Computed values

We ran PET-OMat-S (machine-learned potential) on In₅GaNAs₅ (Cm) and found that its mean atomic volume is 26 Å³/atom.

We ran HSE06 on RbAgHgS₂ (I4̄m2) and found that its mean atomic volume is 26 Å³/atom.

We ran PBEsol on AlB2-type ZrB₂ ([0001] axis strained uniaxially by +2%) and found that its mean atomic volume is 10 Å³/atom. When unstrained ZrB2 (P6/mmm) is measured, the volume is 10.18 Å³/atom (diffraction).

We ran PBEsol on PtInPb (P4/nmm) and found that its mean atomic volume is 23 Å³/atom.